First-principles data

Calculations on Fe₃Pt₂Ni₅ [C2/m, No. 12] (+1.5% biaxial strain parallel to (001)) with PET-OMat-S (machine-learned potential) yield an energy relative to the unstrained cell of 4.310 meV/atom and a mean in-plane stress, positive in tension of 2.411 GPa. With DFT-r2SCAN, we obtain for Rh₃Si₂ [P3̄m1, No. 164] (+2% biaxial strain parallel to (0001)) a strain normal to the (0001) plane of -2.121 %. Calculations on Y₂RhZn [P4/mmm, No. 123] (-1.5% biaxial strain parallel to (001)) with DFT-PBE (remark: without LO-TO splitting) yield a highest zone-center phonon frequency of 174 cm-1. With revPBE, we obtain for a freestanding sheet of TiSeTe (constrained to the HfSeTe lattice) (remark: doubtful) an electron affinity of 4.67 eV. Calculations on MnFe₂Pt₃Ni₆ [Pmm2, No. 25] with DFT-PBE yield a density of states within about 0.4 eV of the Fermi level of 0.780 states/eV per atom, a spin polarisation near the Fermi level of -34.75 % and a largest spin moment on one atom of 3.372 μB. Calculations on KLaNbRuO₆ [F4̄3m, No. 216] with vdW-DF-cx (remark: doubtful) yield a net magnetic moment of 0.00 μB/atom. Calculations on FePtNi₂ [C2/m, No. 12] with LAK yield a density of states within about 0.2 eV of the Fermi level of 0.878 states/eV per atom, a mean Fermi velocity of 2.838 10⁵ m/s, a spin polarisation near the Fermi level of -71.10 % and a largest spin moment on one atom of 3.316 μB. Calculations on SnPb₅C₄Ge₂ [P3m1, No. 156] (under 0.5 GPa) with DFT (LDA) yield a density of states within about 0.4 eV of the Fermi level of 0.193 states/eV per atom. In experiments on GaSb (zincblende, F-43m), the density is 5.62 g/cm³. With DFT-PBEsol, we obtain for wurtzite GaSb [P63mc] a lattice constant a of 4.307 Å, a lattice constant c of 7.099 Å, a density of 5.576 g/cm³, a mean distance to the nearest neighbour of 2.643 Å, a shortest distance from Ga to its first shell of neighbours of 2.643 Å and a longest distance from Ga to its first shell of neighbours of 2.655 Å. Calculations on GaAl3O6 [Pm] with rSCAN (remark: doubtful: it includes the strain energy of another functional's geometry) yield a formation energy of -2.93 eV/atom. With DFT-r2SCAN, we obtain for a freestanding sheet of SiP an electron affinity of 3.89 eV. With DFT-r2SCAN, we obtain for SnGe₄Si₇ [Cm, No. 8] (remark: doubtful) a mean electron effective mass of 0.37 m_e. Calculations on RhPt [R3̄m, No. 166] (+0.8% biaxial strain parallel to (0001)) with DFT-PBEsol yield a strain normal to the (0001) plane of -0.643 %. Calculations on BaFe₂S₃ [Cmcm, No. 63] ([100]–[001] shear strain: +1.5%) with AM05 yield a density of states within about 0.4 eV of the Fermi level of 0.627 states/eV per atom. With DFT-PBE, we obtain for Na5SbF2 [P4/mmm] (at 12 GPa) a density of states within about 0.2 eV of the Fermi level of 0.253 states/eV per atom. Calculations on K₂MgHfO₄ [C2/m, No. 12] (uniaxial strain ∥ [001]: -1%) with DFT-PBEsol (remark: doubtful) yield a hole mass (harmonic mean over directions) of 1.964 m_e. Calculations on InGaO₃ [C2/m, No. 12] with DFT-PBEsol yield a density of 6.667 g/cm³, a mean distance to the nearest neighbour of 1.972 Å, a lattice constant a of 11.23 Å, a lattice constant b of 3.151 Å, a lattice constant c of 6.758 Å and a β of the conventional cell of 104.3 °. With DFT-PBEsol, we obtain for In₃GaN₃As [P3m1, No. 156] ([0001]–[112̄0] shear strain: +3%) a mean distance to the nearest neighbour of 2.187 Å, a shortest distance from In to its first shell of neighbours of 2.135 Å and a longest distance from In to its first shell of neighbours of 2.204 Å. Experiment gives unstrained CeO2 (fluorite, Fm-3m) a highest zone-centre phonon of 465 cm⁻¹. Calculations on ceria (CeO₂) [Fm3̄m, No. 225] (+1% biaxial strain parallel to (111)) with DFT-PBEsol (remark: without LO-TO splitting) yield a highest zone-center phonon frequency of 430 cm-1. Calculations on HfNbSe4 [P2/m] (at 4 GPa) with r²SCAN+D3(BJ) yield a density of states within about 0.2 eV of the Fermi level of 0.384 states/eV per atom. Calculations on IrPt₂Ni₅Si₈ [Pm, No. 6] (+1.2% biaxial strain parallel to (001)) with r²SCAN+rVV10 yield a volume of 13.1 Å³/atom. Calculations on Pt₂Pd₂GeSi₃ [Pm, No. 6] with PET-OMAD-S (machine-learned potential) (remark: without LO-TO splitting) yield a highest zone-center phonon frequency of 382 cm-1. Calculations on ZrTiC2 [Pmmn] with PET-OMat-S (machine-learned potential) yield a formation energy of -0.83 eV/atom. Experimentally, Ni2MnGa (Fm-3m) has an ordered moment of 3.05 μB (for Mn, 220 K, powder neutron diffraction). Calculations on austenitic Ni₂MnGa with RPBE yield a density of states within about 0.2 eV of the Fermi level of 0.690 states/eV per atom, a mean Fermi velocity of 4.296 10⁵ m/s, a spin polarisation near the Fermi level of -34.44 % and a largest spin moment on one atom of 3.350 μB. Calculations on HfPdTe₂S₂ [P2/m, No. 10] with LAK yield a density of states within about 0.2 eV of the Fermi level of 0.210 states/eV per atom. With DFT (LDA), we obtain for zinc-blende SiGe a shear modulus (Hill average) of 59.50 GPa, a Young's modulus (Hill average) of 144.6 GPa, an elastic constant C11 of 143.8 GPa, an elastic constant C12 of 55.12 GPa and an elastic constant C44 of 72.47 GPa. Calculations on Ta₂PtCu [P4/mmm, No. 123] with r²SCAN+SOC (remark: doubtful) yield a mean Fermi velocity of 3.727 10⁵ m/s. Calculations on Cs₂SeBr₆ [Fm3̄m, No. 225] (+0.5% biaxial strain parallel to (001)) with DFT-PBEsol yield a static dielectric constant of 8.2. With PBE+D3, we obtain for LiHS [Ama2, No. 40] ([001]–[010] shear strain: +6.75%) a theoretical band gap of 3.38 eV. With DFT-PBEsol, we obtain for HfRuN₂ [P4/mmm, No. 123] a bulk modulus of 306 GPa. Calculations on cubic antiperovskite MgCNi₃ (under 6 GPa) with DFT-r2SCAN yield a volume of 10.5 Å³/atom. With DFT-PBEsol, we obtain for BaSrTi₂O₆ [I4mm, No. 107] a formation energy of -3.20 eV/atom.